First-principles data

CaF10HgIn2 in P-1 | DFT (PBEsol) (remark: doubtful) | directionally averaged hole effective mass (harmonic mean) 4.457 m0
copper monoxide (CuO) in P4_2/mmc | MS-B86bl | V/N 11 Å³ per atom [experiment: CuO (C2/c): volume 10.13 Å³/atom (diffraction)]
Heusler Ag2InSc | r2SCAN-L | electronic DOS in a window of about ±0.2 eV centered on the Fermi energy 0.403 states/eV per atom | average band velocity magnitude at E_F 6.064 10⁵ m/s
HfO3Sn in R3m | DFT (PBEsol) | V/N 14 Å³ per atom